Simulation summary

- orthorhombic LaInO3: PBE calculated minimum direct band gap 2.719 eV
- HfP2S6 (Fdd2), under biaxial strain of +1% in the (001) plane: PBEsol calculated minimum direct band gap 2.318 eV
- LaAlO3 (Imma): PBEsol calculated minimum direct band gap 3.787 eV [lab value: LaAlO3 (perovskite, R-3c): band gap = 5.6 eV]
- K5Cl4I (P4/mmm): PBE calculated minimum direct band gap 3.830 eV
- monoclinic BaBiO3 (C2/m), -1% uniaxial strain along [010]: BLYP (remark: doubtful: the gap is so narrow that the bands may be crossed or inverted) calculated minimum direct band gap 1.003 eV
- CdZnSeS (Pmm2), under biaxial strain of -3% in the (001) plane: PBE+D4 calculated minimum direct band gap 0.881 eV [lab value: Cd0.5Zn0.5S0.5Se0.5 (wurtzite, P63mc): band gap = 2.43 eV (film, 300 K, optical transmission)]
- thortveitite-type In2Ge2O7 (C2/m): HSE06@PBE calculated minimum direct band gap 3.760 eV [lab value: band gap = 4.43 eV]
- Ba2ZrTiO6 (P4/mmm): AM05 calculated minimum direct band gap 2.217 eV
- In2Ga2SSe3 (P3m1), +1.5% [1-100] uniaxial strain, lateral dimensions fixed: HSE06@PBE calculated minimum direct band gap 0.884 eV
- InGaAlN3 (Imm2): revPBE calculated minimum direct band gap 1.119 eV
- GeSiO4 (Fmmm): PBE calculated minimum direct band gap 3.551 eV
- Cd2ZnSSe2 (I-4m2): r²SCAN calculated minimum direct band gap 1.325 eV
- MoSeTe (P-3m1): HSE06@PBE calculated minimum direct band gap 1.722 eV
- wurtzite InP, at a pressure of 1.5 GPa: GW (G₀W₀@PBE) calculated minimum direct band gap 1.224 eV [lab value: InP (P63mc): band gap = 1.42 eV (nanostructure, 300 K, photoluminescence)]
- Bi3SbSe6, 2D sheet: PBE calculated minimum direct band gap 1.102 eV
- GeSi7 (Amm2): HSE06@PBE calculated minimum direct band gap 1.205 eV
- defect chalcopyrite HgGa2Se4, -3% equibiaxial strain in (110), other strain components zero: HSE06@PBE calculated minimum direct band gap 1.790 eV [lab value: unstrained HgGa2Se4 (thiogallate, I-4): smallest direct gap = 1.95 eV (300 K, optical)]
- LaAlGa2O6 (R3), in the InAlGa2O6 lattice: AM05 calculated minimum direct band gap 3.656 eV
- Na3Li3As2 (P3m1): RPBE calculated minimum direct band gap 0.601 eV
- MgHgSeTe (R3m), -1.5% uniaxial strain along [1-100]: HSE06@PBE calculated minimum direct band gap 0.952 eV
- WMoO6, 2D sheet, ΔL/L0 = +2% along the in-plane direction orthogonal to a shortest lattice vector, other dimensions clamped: HSE06@PBE calculated minimum direct band gap 4.280 eV
- HfGeSi2O8 (I-4m2): LDA calculated minimum direct band gap 1.215 eV
- wurtzite CdTe: PBE calculated minimum direct band gap 0.646 eV [lab value: CdTe (P63mc): band gap = 1.47 eV (film, UV-Vis absorption)]
- SrZrO3 (Imma), +1.2% shear strain between [010] and [001]: HSE06@PBE calculated minimum direct band gap 5.653 eV
- GaTe, 2D sheet, in the GaSe lattice: HSE06 calculated minimum direct band gap 2.939 eV
- WMoSe4, 2D sheet, biaxial strain ε∥ = +1%: HSE03 calculated minimum direct band gap 1.832 eV
- MoSSe (P-6m2): HSE06@PBE (remark: doubtful: the step to a band edge, which was taken from another method's bands, may not hold here) calculated minimum direct band gap 0.796 eV
- BaS2 (C2/c), +2% biaxial strain in the (001) plane: WC calculated minimum direct band gap 1.427 eV
- MgGeN2 (R-3m), in the MgSnN2 lattice: PBEsol calculated minimum direct band gap 1.004 eV [lab value: MgGeN2 (Pna21): band gap = 4.28 eV (film, optical transmittance)]
- ZnSe (R3m), on the lattice of ZnS: mBJ calculated minimum direct band gap 3.462 eV [lab value: ZnSe (F-43m): band gap = 2.7 eV (p-type)]
- Li8GeO6 (P63cm), [1-100] axis strained uniaxially by +1.5%: r²SCAN calculated minimum direct band gap 4.354 eV
- SrCaHf2O6 (P4/mmm): HSE06@PBE calculated minimum direct band gap 5.640 eV